Simulation summary

Calculations on MnInSi (space group Pnma) (on the lattice of MnAlSi) with HSEsol yield a calculated band gap of 1.57 eV.

With DFT (PBEsol), we obtain for Ir8Li3HgGe4 (space group I4/mmm) a bulk modulus K of 179 GPa.

Calculations on Ti5Ir (space group P4/mmm) with DFT (r2SCAN) yield a density of electronic states g(E) within roughly 0.2 eV on either side of the Fermi level of 1.126 states/eV per atom.

Calculations on C3H5N9 (space group P-1) (biaxial ε∥ = +1.5%, (001) plane) with evGW0@r²SCAN yield a calculated band gap of 6.83 eV.

Calculations on wolframite-type NiMoO4 (-0.8% axial strain in the [010] direction) with DFT (r2SCAN) yield a net spin moment of 0.33 Bohr magnetons per atom.

Calculations on ZnCN2 (space group P6_3/mmc) with DFT (LDA) (remark: doubtful) yield a direction-averaged hole mass mh (harmonic mean) of 1.043 mₑ.

Calculations on Bi3SbSe3 (space group P21/m) with DFT (PBEsol) yield a direction-averaged hole mass mh (harmonic mean) of 0.106 mₑ.

Calculations on Ti3Ga7 (space group C2/m) with SG4 yield a volume per atom of 15.2 A^3/atom.

Calculations on CdCoAl4O8 (space group F-43m) (at the lattice parameters of CoCuAl4O8) with DFT (LDA) yield a net spin moment of 0.21 Bohr magnetons per atom.

With optB88-vdW, we obtain for C13H16Ru (space group P-1) (under an applied pressure of 4 GPa) a volume per atom of 7.1 A^3/atom. When C13H16Ru (P-1) at ambient pressure is measured, the volume is 8.54 Å³/atom (100 K, diffraction).

With HSE06+D3, we obtain for ZrN2O6F2 (space group P-3m1) a volume per atom of 12.1 A^3/atom.

With EAM (force field), we obtain for Pt2AgCu3Al2 (space group R3m) a volume per atom of 13.8 A^3/atom.